[r2SCAN+rVV10] Sc2Te3 (Fddd): mass density = 5.29 g/cm^3, formation energy ΔEcp relative to the most competing phases = -51 meV atom⁻¹, E_coh = 4.63 eV per atom; vs observed: Sc2Te3 (hexagonal): density 5.29 g/cm³ (298 K); Sc2Te3 (phase not stated): cohesive energy 4.38 eV per atom (heats of formation)
[r2SCAN+rVV10] chalcopyrite CuAlTe2: atomic volume = 27.1 Å3/atom
[HSE06] Rb2CuTaTe4 (Fddd): calculated band gap Eg = 2.09 eV
[r2SCAN+rVV10] TaV3C2 (Imma), (031) surface: specific surface energy = 3.20 J/m²
[HSE06] PtAl15W8O48 (C2) (remark: the magnetic order is undecided): net magnetic moment μ = 0.01 Bohr magnetons per atom
[BEEF-vdW, on RPBE's structures] GaMoO2 (P2/c), (100) surface (remark: relaxed again to a volume 12% larger than its try's): O adsorption energy (BEEF-vdW) = -0.35 eV
[r²SCAN] La3Pt2Si3 (Cmcm), (010) surface: specific surface energy = 0.90 J/m²
[r²SCAN] ZnHf3N2 (P63/mmc): surface energy of the easiest face's energetically favored termination at the upper limit of the N chemical potential = 1.67 J/m², electron work function for the energetically most favorable surface orientation and termination in the nitrogen-rich limit = 3.29 eV
[r2SCAN+rVV10] BiGaO3 (Pcca), (001) surface: specific surface energy = 0.84 J/m²
[HSE06] PbHfO4 (I41/a): calculated band gap Eg = 2.90 eV
[r²SCAN] Ag2CdSiSe2S2 (Pc), (230) surface (remark: perhaps lowered by a distortion): specific surface energy = 0.26 J/m²
[r²SCAN] Ba2VO4 (P21/c), (010) surface: specific surface energy = 0.67 J/m²
[r²SCAN] MnNi6Al (P4/mmm): net magnetic moment μ = 0.80 Bohr magnetons per atom; vs observed: Mn0.5Al0.5Ni3 (alloy, Pm-3m): saturation moment per atom 0.465 μB (Spontaneous magnetisation extrapolated to 0 K)
[r2SCAN+rVV10] Ag2SiTe3 (Imm2), (100) surface: ionization potential = 5.06 eV
[r²SCAN] AgCd15Be8O24 (P1), (11-1) surface: specific surface energy = 0.96 J/m²
[r²SCAN] NdCrO4 (I41/amd): mass density = 5.03 g/cm^3, formation energy ΔEcp relative to the most competing phases = -11 meV atom⁻¹
[r²SCAN] La2Mn3ZnGe4 (P-4m2), (104) surface: specific surface energy = 1.06 J/m²
[a hydrogen-like model (on r2SCAN+rVV10's band mass)] CdAlSbS (R3m), Br-for-S substitution (BrS) (remark: a hydrogen-like estimate): donor level below the CBM (HSE06) = 0.02 eV, depth of the deepest CTL from the closest band edge (HSE06 hybrid functional) = 0.02 eV
[r²SCAN] 3C-SiC: electron density-of-states effective mass = 0.67 m₀, density of states effective mass of holes mdh = 3.29 m₀, closest approach in energy of the next band to the lowest conduction band in the vicinity of the CBM = 3.08 eV, effective electron mass mn* in the direction of lowest mass = 0.30 m₀, maximum directional electron effective mass = 0.30 m₀, absolute CBM offset between spin channels = 0.00 eV; vs observed: electron mass 0.32 m_e (3C, conductivity)
[r2SCAN+rVV10] Zr3GaO (Cmcm): bulk modulus B = 156 GPa
[r²SCAN] fergusonite YNbO4: separation between the self-trapped electron level and the bottom of the conduction band = 1.59 eV, energy gain on self-trapping of an excess electron = 0.65 eV, depth of the self-trapped electron level on Nb = 1.59 eV
[r²SCAN] Hf5Si3 (P63/mcm), B interstitial (B_i): binding energy Eb of one inserted B atom = 1.25 eV, ΔV on adding one B atom = 3.8 Å3, change in the cell's net magnetic moment due to a single boron interstitial = 0.00 μB
[r²SCAN] Mn2RhSe4 (C2/m): max. atomic moment = 3.91 μB, saturation magnetic polarisation Js = 0.00 T, Fermi-level spin polarization magnitude = 0.00 %, energy advantage of parallel spin alignment over the best alternative arrangement = -72 meV per magnetic atom
[r2SCAN+rVV10] Cu19Sn16 (P1): bulk modulus B = 99 GPa